Calculated properties

Compound & Space group & System & Theory & Calculated band gap by G0W0 [eV] & experiment \\
\hline
margarosanite (PbCa$_2$Si$_3$O$_9$) & - & - & G₀W₀@r2SCAN & 7.04 & - \\
Sr5Bi3N & I4/mcm & - & G₀W₀@r2SCAN & 1.04 & - \\
tetragonal ordered Mg$_{0.5}$Hg$_{0.5}$SiP$_2$ & I$\bar{4}$ & against: GaP & G₀W₀@r2SCAN & 2.31 & - \\
tetragonal ordered BeTe$_{0.5}$Se$_{0.5}$ & I$\bar{4}$2d & - & G₀W₀@r2SCAN & 3.58 & - \\
orthorhombic HgMg$_2$S$_3$ & Fdd2 & - & G₀W₀@r2SCAN & 3.30 & - \\
rhombohedral Cs$_3$CO$_3$Cl & R$\bar{3}$c & - & G₀W₀@r2SCAN & 6.41 & - \\
hexagonal BaZnBO$_3$F & P$\bar{6}$ & - & G₀W₀@r2SCAN & 6.49 & optical gap = 5.56 eV (UV cut-off) \\
cubic lead chloride & Fm$\bar{3}$m & - & G₀W₀@r2SCAN & 5.23 & PbCl2 (orthorhombic, Pnma): band gap = 4.88 eV (298 K) \\
orthorhombic zinc orthostannate & Pbam & - & G₀W₀@r2SCAN & 3.50 & - \\
ferroelectric orthorhombic zirconia & - & - & G₀W₀@r2SCAN & 5.82 & ZrO2 (phase not stated): band gap = 5.8 eV \\
orthorhombic YAsTe & Pnma & - & G₀W₀@r2SCAN & 0.58 & - \\
orthorhombic ordered Cd$_{0.2}$Zn$_{0.8}$Se$_{0.8}$S$_{0.2}$ & Imm2 & - & G₀W₀@r2SCAN & 2.62 & - \\